First-principles data

1. Ag2ZnGeS2Se2 [Fmm2]: DFT (PBEsol) average volume per atom 22 Å³ per atom
2. Pb2SeS [P4/mmm]: TPSS computed energy gap 0.3 eV; vs experiment: PbS0.5Se0.5 (alloy, Fm-3m): band gap 0.33 eV (300 K)
3. CdMnOS [Pmmn], spin-parallel state: OFR2 magnetic moment per atom 1.1 μ_B/atom
4. Gd3S2F4 [I4/mmm], -3% uniaxial strain parallel to [001]: PET-OMat-S (machine-learned potential) average volume per atom 17 Å³ per atom
5. caesium lead iodide [Cmcm]: mTASK median optical transition energy 6.341 eV
6. alpha-quartz silicon(IV) oxide: HSE06@PBE computed energy gap 7.8 eV; vs experiment: band gap 9.0 eV (quartz, approximate)
7. iridium triiodide [R-3]: rev-vdW-DF2 computed minimum direct band gap 1.326 eV
8. Na3BrI2 [Imm2]: HSE06 hybrid DFT computed energy gap 4.8 eV
9. CsIrF6 [R-3m], +1.5% uniaxial strain parallel to [0001]: HSEsol magnetic moment per atom 0.2 μ_B/atom
10. Sb4Ta2O11 [P-1], (001) plane strained biaxially by +3%, remaining dimensions unchanged: DFT (PBEsol) directionally averaged hole effective mass (harmonic mean) 2.514 m₀, energy relative to the unstrained structure 12.76 meV/atom, direction-averaged in-plane stress σip (positive for tension) 4.388 GPa
11. Fe2Sn [P-3m1], in the ferromagnetic phase: MS0 mean density of states in a window of roughly ±0.4 eV centred on EF 0.571 states/eV per atom, spin polarisation of the electronic states near the Fermi level -27.89 %, largest atomic spin magnetic moment 2.745 Bohr magnetons
12. BeZn5S5Se [P3m1]: PET-OMAD-S (machine-learned potential) (remark: without LO-TO splitting) ω_max(Γ) 583 cm⁻¹